According to HSE06+D3(BJ), C5H3Br2N (space group Fmm2) has an electron effective mass of 2.19 m_e.

According to r2SCAN meta-GGA, SrSiF (space group #166) has a volume of 20.1 Å³/atom.

At the r2SCAN meta-GGA level, Pt2Ge3Se5 (space group R-3m) shows a volume of 19.9 Å³/atom.

At the r2SCAN meta-GGA level, MgRhNiIn (space group F-43m) shows a volume of 15.1 Å³/atom.

At the DFT (PBEsol) level, W3Ge (tungsten germanide) (space group #223) shows a bulk modulus of 284 GPa.

According to DFT (PBEsol), AlIn4P4Sb (space group #44) (biaxial ε∥ = -3%, (001) plane) has an onset of strong absorption (10 per μm) of 2.099 eV, a reflectance at 589 nm of 36.54 %, a refractive index at 589 nm of 3.997, a refractive index at 193 nm of 1.036 and an extinction coefficient at 193 nm of 2.388.

According to r²SCAN+rVV10, CaGe2P2 (space group R-3m) (remark: doubtful: it includes the strain energy of another functional's geometry) has a formation energy of -0.49 eV/atom.

According to r2SCAN meta-GGA, Cu2Cd2PAs (space group #187) has a formation energy of 0.02 eV/atom.

At the DFT (PBEsol) level, Nb2SiC (space group P63/mmc) shows a density of states within about 0.2 eV of the Fermi level of 0.361 states/eV per atom.

At the r2SCAN meta-GGA level, Rb5CuBiP (rubidium copper bismuth phosphide) (space group #160) shows a formation energy of -0.37 eV/atom.

According to SCAN+rVV10, InB3N4 (space group #160) has a calculated smallest direct gap of 0.179 eV.

According to vdW-DF-cx, tetrafluorosilane (space group #15) has a calculated band gap of 7.57 eV.

At the r2SCAN meta-GGA level, NaAuC2 (sodium gold carbide) (space group #123) ((001) biaxial strain, ε∥ = +2%, ε⊥ = 0) shows an energy relative to the unstrained cell of 2.436 meV/atom and a mean in-plane stress, positive in tension of 1.028 GPa.

According to WC, ZrMoCN (space group R3m) has a density of states within about 0.2 eV of the Fermi level of 0.384 states/eV per atom and a mean Fermi velocity of 4.890 10⁵ m/s.

According to PET-OMAD-S+D3(BJ) (machine-learned potential), GaBiTeO6 (space group #149) has a bulk modulus of 142 GPa.

According to HSE06 hybrid DFT, Cd3Pb3S2Se4 (space group #164) has a formation energy of -0.58 eV/atom.

At the PET-OMat-S (machine-learned potential) level, Ag2MgSiTeSe3 (space group #8) shows a volume of 27.3 Å³/atom.

At the DFT-LDA level, intermetallic RuAgCu2 (space group #10) (remark: without LO-TO splitting) shows a highest zone-center phonon of 276 cm-1.

According to DFT (PBEsol), SnGe5Se3TeS2 (space group #8) has a formation energy of -0.26 eV/atom.

According to rev-vdW-DF2, YCu2Sc2Te2O4 (space group I4/mmm) has a formation energy of -2.31 eV/atom.

According to PET-OMat-S (machine-learned potential), Rh5MgAl4 (space group P4/mmm) has a lowest optical phonon at the zone centre (negative if imaginary) of 73.52 cm⁻¹.

According to HSE06 hybrid DFT, TiZrO4 (space group C2/m) (-1.5% uniaxial strain along [001]) has a calculated smallest direct gap of 4.927 eV and a median energy of the optical transitions of 8.832 eV. In the lab, unstrained TiZrO4 (alloy, Pbcn) shows a band gap of 3.65 eV (diffuse reflectance at room temperature).

At the TM level, TaLaSrBaO6 (space group #8) (uniaxially strained by +3% along [001]) shows a calculated smallest direct gap of 3.816 eV.

According to PBEsol+DMFT, MnFe4Pd2Ni (space group P4/mmm) (+2.4% uniaxial strain along [100]) has a largest lasting moment of a d shell in the paramagnet of 3.419 μB and a largest instantaneous moment of a d shell of 3.622 μB.

According to PET-OMat-S (machine-learned potential), Ca2Pt2Li (space group Immm) has a formation energy of -0.84 eV/atom.

According to r2SCAN meta-GGA, manganese(II) hexafluorotitanate (space group #2) (biaxial ε∥ = -3%, (010) plane) (remark: doubtful) has a hole mass (harmonic mean over directions) of 2.169 m_e.

At the DFT-LDA level, a two-dimensional crystal of CrCoS2Br2 (uniaxial strain εxx = -1%, x ∥ shortest lattice vector) shows an electron affinity of 5.70 eV.

At the DFT (PBEsol) level, intermetallic Zr2IrCo (space group #166) shows a bulk modulus of 182 GPa.

According to HSE06 hybrid DFT, V4TiC5 (vanadium titanium carbide) (space group #166) (biaxial ε∥ = +1%, (0001) plane) has a calculated band gap of 0.00 eV.

At the DFT (PBEsol) level, wolframite-type indium niobate shows a hole mass (harmonic mean over directions) of 1.946 m_e.

At the PET-OMAD-S (machine-learned potential) level, Sn2Pb3S3Te2 (space group #160) shows a volume of 27.7 Å³/atom.

According to r2SCAN meta-GGA, intermetallic MnCo3 (space group #123) has a formation energy of -0.12 eV/atom.